Crystal  Space group  Case  Method  Remark  Bulk elastic modulus [GPa]  lab value
K2AlH5  P4/mmm, no. 123  -  PET-OMat-S (machine-learned potential)  -  19  -
YRu  P63/mmc, no. 194  -  r2SCAN  -  105  -
Sn3CuNi2  R-3c, no. 167  -  SevenNet-l3i5 (machine-learned potential)  -  98  -
FrLiHgTe2  I-4m2, no. 119  -  PBEsol  -  21  -
HfZrSnO6  P3m1, no. 156  -  MACE-MPA-0 (machine-learned potential)  -  242  -
Hf4BO3  Pm-3m, no. 221  -  r2SCAN  -  216  -
ZrS2  P63mc  on the lattice of ZrSe2  rVV10  -  15  ZrS2 (P-3m1): bulk modulus 32.7 GPa (powder, synchrotron XRD without pressure medium)
SrCaAg2O4  C2/m  -  SevenNet-0+D3(BJ) (machine-learned potential)  -  87  -
Sr4Rh3P  Pmm2, no. 25  -  PBEsol  -  48  -
FeCu7  Fm-3m, no. 225  -  PBEsol  not the ground state  166  -
NiCuAl2  Cmme, no. 67  -  PBEsol  -  149  -
InGaAl3Sb5  Cm, no. 8  -  PET-OMat-S+D3(BJ) (machine-learned potential)  -  50  -
TiTa3  Fm-3m, no. 225  -  HSE06  -  178  -
BaPtN  P42/mmc, no. 131  -  LDA  -  116  -
LaIr2Ga2  I4/mmm, no. 139  -  PBEsol  -  135  -
CH3PbNO  Pnma  -  rVV10  -  13  -
Sc2VNiO6  P21/c, no. 14  -  MACE-MPA-0 (machine-learned potential)  -  185  -
BaYMn4P4  P4/mmm, no. 123  at p = 3 GPa  PBEsol  -  109  -
MnGe  Pm-3m, no. 221  -  PBEsol  doubtful: the cell is unstable against strain in DFT  189  MnGe (cubic B20, P213): bulk modulus 106 GPa (powder, neutron diffraction under pressure)
Ti6Co5Pd  Immm, no. 71  -  MACE-MPA-0 (machine-learned potential)  -  157  -
BS  P-3m1, no. 164  -  PBEsol+D3  -  63  BS (rhombohedral r-BS, R-3m): bulk modulus 42.2 GPa (powder, 300 K, synchrotron X-ray diffraction in diamond anvil cell)
LaMnNP  P4/nmm, no. 129  -  r2SCAN  doubtful  160  -
Sc5Ni  C2/m, no. 12  -  PET-OMat-S (machine-learned potential)  -  56  -
Nb10Ge7  P-31m, no. 162  -  PET-MAD-S 1.6 (machine-learned potential)  -  160  -
CoPdNi3  Imm2, no. 44  -  EAM (force field)  -  160  -
Pt3FeNi4  Pmm2  -  MACE-MPA-0 (machine-learned potential)  -  215  -
Ni2AuAgIn4  P2/m  -  PBEsol  -  94  -
AuSnSb  P3m1, no. 156  -  PBEsol  -  66  -
Rb2SCl4Br2  I4/mmm, no. 139  -  r2SCAN  -  15  -
TaSnSe2  P63/mmc  -  PBEsol  -  70  -
FeCoMn  Pnma, no. 62  -  PBEsol  -  315  -
Ti2CoCu  P4/mmm  -  MACE-MPA-0 (machine-learned potential)  -  132  -